AuCo2Te4 in I41/amd, Al_Co, site fraction 1/8 by PBEsol → D(E) averaged from about 0.4 eV below to about 0.4 eV above EF 0.466 states/eV per atom
In3GaAs2Sb2 in Amm2, Cd substituting for In (site 2 of 2), 1 in 12 by WC (remark: doubtful: it includes the strain energy of another functional's geometry) → substitutional energy 0.68 eV
Ir7Ru in Fm-3m, Pt_Ir (next to 12 Ir), site fraction 1/28 by r2SCAN+rVV10 → D(E) averaged from about 0.4 eV below to about 0.4 eV above EF 0.907 states/eV per atom
Cu8Au2Si, (100) film, ca. 13 Å thick, in the ordered crystal's own setting, outermost Au sites occupied by Pt by r2SCAN → WF 4.85 eV
CdLiRbS2 in C2/m, Va_S^0 (5-fold site), supercell size: 30 atoms, reference: pure elements by rSCAN (remark: doubtful: it includes the strain energy of another functional's geometry) → ΔEf 3.20 eV
MnSc2Mg2S6 (110) in C2/m, t_film = 10.4 Å by HSE06 → avg. NN distance rNN 2.465 angstrom, film thickness (nucleus to nucleus) 10.08 angstrom, smallest interatomic separation 2.386 angstrom
Ruddlesden-Popper TiSr2O4, P_O (next to 2 Ti), site fraction 1/20 by HSE06 → lattice parameter a 4.024 angstrom, c 12.45 angstrom, average bond length at the dopant site (2 nearest neighbors) 2.372 angstrom, ΔV/V (per-atom volumes) 6.625 %
AgPd3La2P4 in P-4m2 by HSE06 → elastic stiffness coefficient c33 186.7 GPa, elastic stiffness coefficient c44 55.74 GPa, Poisson's ratio (Voigt–Reuss–Hill average) 0.329
Rb2KTcO4 in I-4 by r2SCAN → ΔEf -1.75 eV per atom
alpha-VSr2O4 in I4/mmm by r2SCAN → lattice parameter a 3.795 angstrom, c 12.70 angstrom [experiment: a = 3.837, c = 12.543 Å (powder, 280 K, high-resolution synchrotron XRD)]
Co2RhNb in P4/mmm, Va_Rh^0, supercell size: 32 atoms, reference: pure elements by PBEsol → ΔEf 2.84 eV
Cs3IrH6 in Fm-3m, (110) surface, 12.7 Å film by HISS+SOC → conduction band minimum below the vacuum level 1.19 eV
Mn2Ga2Se5 in P-3m1, sheet, 2 layers by optB86b-vdW (remark: not the ground state; doubtful) → near-EF spin polarization 4.27 %
Bi2CuK4Cs in R-3m by r2SCAN → effective mass of electrons 0.17 m_e
Sb4O5Br2 in P21/c, neutral Br vacancy, 44-atom cell by r2SCAN → total magnetic moment per cell 1 μB, largest atomic spin magnetic moment 0.146 μB
Ca2PtAu in P4/mmm, Pd substituting for Au, 1 in 8 by PBEsol → substitutional energy 0.18 eV
Hf2Ba3O7 in I4/mmm, Lu_Hf, site fraction 1/4 by SCAN → largest atomic spin magnetic moment 0.204 μB
CdO in I4/m, (110) surface, 12.8 Å film by vdW-DF3-opt2 → conduction band minimum below the vacuum level 5.13 eV
Sn2PdZr6 in P31m, Sb_Sn, site fraction 1/6 by HISS → D(E) averaged from about 0.4 eV below to about 0.4 eV above EF 0.608 states/eV per atom
NbHf3N4 in R-3m by r2SCAN → ΔEf -1.70 eV per atom
BiZnSrH (11-20) in P3m1, t_film = 9.0 Å by r2SCAN+D4 → conduction band minimum below the vacuum level 2.76 eV
scheelite-type VLuO4, Au_V, 25% Au doping by r2SCAN → calculated widest DOS gap near the Fermi level EF 1.345 eV, calculated HOMO-LUMO gap 1.345 eV [experiment: undoped VLuO4 (I41/amd): band gap = 3.8 eV (single crystal)]
Al2PtIrMg4 (11-20) in P-6m2, t_film = 10.8 Å by SG4 → D(E) averaged from about 0.2 eV below to about 0.2 eV above EF 0.544 states/eV per atom
MAX-phase GaMo2C (10-10), t_film = 13.1 Å by PBEsol → D(E) averaged from about 0.2 eV below to about 0.2 eV above EF 0.787 states/eV per atom